DFT results

When monoclinic Ga₂In₂Se₃Te₃ (Cm) is calculated with PET-OMat-S+D3(BJ) (machine-learned potential), the atomic volume is 28 Å3/atom.

When orthorhombic HgSe₂Zn (Pmc2₁) is calculated with r2SCAN meta-GGA, the atomic volume is 26 Å3/atom.

We ran PET-OMat-S (machine-learned potential) on tetragonal BaCo₂Sn₂ (I4/mmm) and found that its atomic volume is 23 Å3/atom.

We ran r2SCAN meta-GGA on YCoIn5 (P4/mmm) and found that its atomic volume is 22 Å3/atom.

We ran MACE-MPA-0 (machine-learned potential) on monoclinic Ge₃SiV₆Zr₂ (C2) and found that its atomic volume is 15 Å3/atom.

As measured, unstrained Pt3Ta (Pmmn) has a volume of 15.39 Å³/atom (diffraction). When cubic Pt₃Ta (Pm3̄m) (biaxially strained by -1% in the (110) plane) is calculated with WC, the atomic volume is 15 Å3/atom.

Experiment gives CuPd (Pm-3m) a volume of 13.34 Å³/atom (diffraction). When rhombohedral CuPd (R3̄m) is calculated with r2SCAN meta-GGA, the atomic volume is 13 Å3/atom.

In experiments on Nb (Im-3m), the volume is 18.07 Å³/atom (diffraction). We ran MACE-MPA-0 (machine-learned potential) on cubic Nb (Pm3̄n) and found that its atomic volume is 19 Å3/atom.